Simulation summary

* cubic Br6PTl3 (Fm-3m), pressure: 1 GPa: HSE06 computed smallest valence-to-conduction band gap at the same k-point 0.801 eV
* monoclinic Co3Rh (P21/m), under biaxial strain of -4.5% in the (100) plane: LDA magnetic moment per atom 1.05 Bohr magnetons per atom
* tetragonal AgO2Sc (I41/amd): PBEsol (remark: without LO-TO splitting) highest Γ-point phonon frequency 457 cm-1
* monoclinic Bi3SbSeTe5 (Cm): PBE+D3(BJ) a 20.08 Å, b-axis length 4.313 Å, unit cell dimension c 7.461 Å, D_calc 7.595 g/cm^3, average distance from each atom to its closest neighbor 3.000 Å, lattice angle β of the conventional cell 97.37 °
* tetragonal BCaGeN (P4/nmm): optB88-vdW electronic DOS in a window of about ±0.2 eV centered on the Fermi energy 0.164 states/eV per atom
* rhombohedral Ag2AlCu2 (R3m), +3.6% [0001] uniaxial strain: PBEsol E(ε) − E(0) 7.522 meV per atom
* Bi2MnS4, 2D sheet: WC computed band gap 0.82 eV
* tetragonal strontium hafnium oxide (I4/mcm): LDA (remark: doubtful: it includes the strain energy of another functional's geometry) ΔE relative to Cmcm 1.63 meV per atom
* SiPH6F, sheet: HSE06@PBE (remark: doubtful) ionisation energy 8.38 eV
* trigonal FeMnNi9Pt (P3m1): PBE (remark: doubtful: it includes the strain energy of another functional's geometry) formation energy from the elements -0.07 eV/atom
* orthorhombic ordered WGe0.5Si1.5 (Cmmm), -2% [100] uniaxial strain: SevenNet-0 (machine-learned potential) mean atomic volume 14.1 Å^3/atom
* monoclinic ordered Si1.5Ge1.5N4 (Cc), under +3.6% shear between [001] and [010]: PBEsol E(ε) − E(0) 4.892 meV per atom, stress in shear 3.815 GPa
* cubic AlIr3 (Pm-3m): MS2 computed band gap 0.00 eV
* rhombohedral AlNb3 (R-3m): MACE-MPA-0 (machine-learned potential) elastic modulus C44 47.87 GPa, VRH Poisson's ratio 0.357, aggregate compressional wave velocity VP 5.891 km s⁻¹, transverse elastic wave velocity in the polycrystal 2.776 km s⁻¹, elastic-constant Debye temperature TD 357.5 K [lab value: AlNb3 (Pm-3n): longitudinal speed of sound = 5.76 km/s (polycrystal, 300 K), Debye temperature = 290 K]
* Pd (Fm-3m): PBE mean atomic volume 15.3 Å^3/atom [lab value: volume = 14.75 Å³/atom (diffraction)]
* CuPt-ordered Ga2AsSb (R3m), +3% uniaxial strain along [0001], other dimensions held: r2SCAN E(ε) − E(0) 8.588 meV per atom, stress along the uniaxial loading direction (positive for tension) 3.600 GPa
* hexagonal BiMg2Te2 (P63/mmc): LDA computed band gap 0.00 eV
* trigonal ordered GaTe0.5Se0.5 (P3m1): GLLB-SC computed band gap 0.53 eV [lab value: GaTe0.5Se0.5 (alloy, monoclinic, C2/m): band gap = 1.8 eV (nanostructure, photoluminescence)]
* L10 PtZn (P4/mmm), under biaxial strain of +1% in the (001) plane: PBE softest optical mode frequency at q = 0 (negative if unstable) 151.2 cm-1
* tetragonal CoFe4Pt3 (I4/mmm), under biaxial strain of +2.4% in the (001) plane: PBE a 3.902 Å, unit cell dimension c 14.31 Å, D_calc 13.22 g/cm^3, average distance from each atom to its closest neighbor 2.624 Å, shortest Co nearest-neighbour distance 2.601 Å, longest Co–neighbour distance in the first coordination sphere 2.759 Å
* orthorhombic H4MnNa (Cmmm): PBEsol electronic DOS in a window of about ±0.2 eV centered on the Fermi energy 0.205 states/eV per atom, spin polarization near EF -69.50 %, highest spin magnetic moment among all atomic sites 2.837 μ_B
* cubic Ag2O (Pn-3m), -1.6% biaxial strain in the (110) plane: PBEsol softest optical mode frequency at q = 0 (negative if unstable) 42.95 cm-1
* hexagonal NbSSe (P-6m2): PBE+D3(BJ) D_calc 5.669 g/cm^3, average distance from each atom to its closest neighbor 2.531 Å, a 3.360 Å, unit cell dimension c 12.22 Å, mean bond length between the Nb site and its 6 nearest neighbours 2.531 Å
* orthorhombic ORbSeTi (Pmm2): SevenNet-0 (machine-learned potential) (remark: doubtful: it relaxed to a cell whose proportions differ from the given one's by over 8%) compression modulus 35 GPa